Ba₂TiMnO₆ (P4/mmm, #123); BLYP (remark: not the ground state); calculated band gap: 0.00 eV
Pb₃S₂Se (P3̄m1, #164), (0001)-plane biaxial strain: -1%; DFT-HSE06; calculated band gap: 0.54 eV
K₄SrSe₂F₂ (P4/mmm, #123), +2.4% axial strain along [001] at fixed cross-section; PBE0@PBE; calculated band gap: 2.88 eV
Sn₂SSe (P4/mmm, #123), in the Ge₂SSe lattice; WC; calculated band gap: 0.00 eV
cubic SrZrO3 (Pm-3m); GW (G0W0@PBE); calculated band gap: 4.83 eV
PtNi3GeSi3 (Pm), +1.5% biaxial strain in the (010) plane; WC; calculated band gap: 0.00 eV
Zr3VCN3 (Amm2); WC; calculated band gap: 0.00 eV
Sc₃Al₂N₅ (Immm, #71); DFT-HSE06; calculated band gap: 1.65 eV
Al6N5P (Cm); DFT-HSE06; calculated band gap: 1.61 eV
CaCdO₂ (P4/mmm, #123); DFT-r2SCAN; calculated band gap: 1.01 eV [measured: Cd0.5Ca0.5O (alloy, Fm-3m): optical gap = 2.83 eV]
tetragonal GeO₂, under +2.25% shear between [100] and [001]; GW (G0W0@PBEsol); calculated band gap: 3.68 eV [measured: unstrained GeO2 (rutile, P42/mnm): band gap = 4.68 eV (10 K, optical absorption)]
TiCu (P3m1), on the lattice of AlCu; DFT-r2SCAN; calculated band gap: 0.00 eV
Ba₂AlTaO₆ (P4/mmm, #123); PBE0; calculated band gap: 2.95 eV
In₅Sb₃As₂ (I4̄m2, #119), (001)-plane biaxial strain: -2.25%; DFT-PBE; calculated band gap: 0.00 eV [measured: unstrained InAs0.4Sb0.6 (alloy, F-43m): optical gap = 0.1 eV (298 K, approximate composition of gap minimum; may be raised by Moss-Burstein shift, optical absorption)]
tetragonal LiInO₂, ε_[001] = +1%, uniaxial; HSE06@PBE; calculated band gap: 3.29 eV [measured: unstrained LiInO2 (tetragonal, I41/amd): band gap = 4.0 eV (powder, UV-vis diffuse reflectance)]
InAlO₃ (R3c, #161), (0001)-plane biaxial strain: +2%; DFT (LDA); calculated band gap: 2.24 eV